Task: estimate the r2SCAN result for hexagonal Lu$_3$Ni$_2$CuAl$_3$ [P$\bar{6}$2m].
Answer: volume 17.2 Å³ per atom

Q: What does r2SCAN give for monoclinic RbFe(SeO$_4$)$_2$ [C2/m]?
A: The largest atomic moment is 3.93 μB, the magnetisation is 0.00 T and the lead of parallel spins over the best other order is -12 meV per magnetic atom.

Task: estimate the r2SCAN result for orthorhombic CePtIn$_2$ [Cmcm].
Answer: formation energy -0.85 eV per atom

Q: What does r2SCAN give for hexagonal Pa$_3$Os$_2$RhP$_3$ [P$\bar{6}$m2]?
A: The density is 12.84 g/cm³, the energy above competing phases is 12 meV/atom, the cohesive energy is 6.73 eV/atom and the states at Fermi level is 0.53 per eV per atom.

Task: estimate the r2SCAN result for monoclinic BaPt$_4$Se$_6$ [C2/m].
Answer: volume 24.8 Å³ per atom

Task: estimate the r2SCAN+rVV10 result for tetragonal CsCoO$_2$ [I$\bar{4}$2d].
Answer: largest atomic moment 2.53 μB, magnetisation 0.00 T and lead of parallel spins over the best other order -256 meV per magnetic atom
Experimentally, CsCoO2 (Cmce) has an ordered moment of 2.628 μB (for Co, 300 K, neutron powder diffraction).

Q: What does r2SCAN+D4 give for hexagonal BBr$_3$ (boron bromide) [P6$_3$/m]?
A: The formation energy is -0.57 eV per atom.

Q: What does HSE06 give for 2H-silver gallium oxide [P6$_3$/mmc]?
A: The net magnetic moment is 0.00 μB per atom.